Computed values

PET-OMat-S (machine-learned potential) run on NaHgBr2 (R-3m) finished: V/N = 30.0 Å³ per atom
r2SCAN run on SbNbO4 (Pna21), -1% biaxial strain in the (001) plane finished: longest Sb–X distance (X = first-shell neighbor) = 2.526 angstrom
LDA run on GeSi₉ (Cm), +1% strain applied along the [010] axis finished: calculated band-gap energy = 0.38 eV
r2SCAN run on W₃Mo₅N₈ (Pm) finished: density of states within about 0.4 eV of the Fermi energy = 0.354 states/eV per atom
PBEsol run on PbF₂ (P4₁2₁2) finished: density = 7.605 g/cc, mean distance to the closest neighbouring atom = 2.324 angstrom, cell parameter a = 5.166 angstrom, average of the 4 shortest interatomic distances from the Pb site = 2.365 angstrom [experimental value: PbF2 (phase not stated): density 8.24 g/cm³ (293 K, one of two values)]
PBE+D3(BJ) run on InTe (P6₃/mmc), ε_biax = -2.4% in the (0001) plane finished: lowest zone-centre optic mode frequency (negative when imaginary) = 17.71 cm^-1
PBE run on AlBP₂, sheet finished: calculated lowest direct bandgap = 1.784 eV
PET-OMat-S (machine-learned potential) run on In₄AlN₃Sb₂ (R3m) (remark: without LO-TO splitting) finished: highest Γ-point phonon frequency = 726 cm^-1
PBE+U run on EuTl₃Si₇ (R-3c) finished: ΔH_f = 0.40 eV per atom
HSE06@PBE run on Ge₃Si₅ (Pm) finished: calculated lowest direct bandgap = 1.073 eV
PBEsol run on BaVSb₂ (I4/mmm) finished: V/N = 28.2 Å³ per atom
r2SCAN run on CaSrO₄ (I422), +3% strain applied along the [001] axis finished: lowest zone-centre optic mode frequency (negative when imaginary) = 164.6 cm^-1
LDA run on HfSe₂, sheet, +2.4% in-plane uniaxial strain perpendicular to the shortest lattice vector, other dimensions fixed finished: E_strain = 4.956 meV atom⁻¹, uniaxial stress (tension positive) = 1.725 N/m
PET-MAD-S 1.6 (machine-learned potential) run on Ag₃AuCu₂Sn₂ (Pm), ε_biax = +1.5% in the (010) plane finished: E_strain = 1.815 meV atom⁻¹, mean in-plane stress (negative in compression) = 1.115 GPa
GW (G0W0 from PBE) run on InAl₃O₆ (Pm) finished: calculated lowest direct bandgap = 4.407 eV
PBE run on Ti2Si3C5 (P3m1), +2.4% uniaxial strain along [1-100], other dimensions held finished: E_strain = 7.014 meV atom⁻¹, uniaxial stress σ (positive in tension) = 8.242 GPa
PBEsol run on TlAlTi₂S₆ (Pmm2) finished: calculated band-gap energy = 0.80 eV
PET-OMat-S (machine-learned potential) run on LaIrGe (I41md), +1.6% uniaxial strain along [001] finished: V/N = 23.1 Å³ per atom
PBE run on MoSe2, sheet finished: IP = 5.32 eV
LDA run on WReS₄ (P-6m2), at a pressure of 2 GPa finished: density of states within about 0.2 eV of the Fermi energy = 0.562 states/eV per atom
PBEsol run on PtSn4-type IrSn₄, ε_biax = +0.75% in the (001) plane finished: V/N = 22.8 Å³ per atom [experimental value: unstrained IrSn4 (I41/acd): volume 22.66 Å³/atom (diffraction)]
HSE06@PBE run on SnGeSeTe (Pmn2₁) finished: calculated band-gap energy = 0.63 eV
GW (G0W0 from PBE) run on GaAlN2 (P3m1), +2.25% biaxial strain in the (0001) plane finished: calculated band-gap energy = 3.54 eV
PBEsol run on gamma-GaSe (R3m), +2% biaxial strain in the (0001) plane finished: calculated lowest direct bandgap = 0.222 eV [experimental value: unstrained GaSe (R3m): band gap 2.0 eV]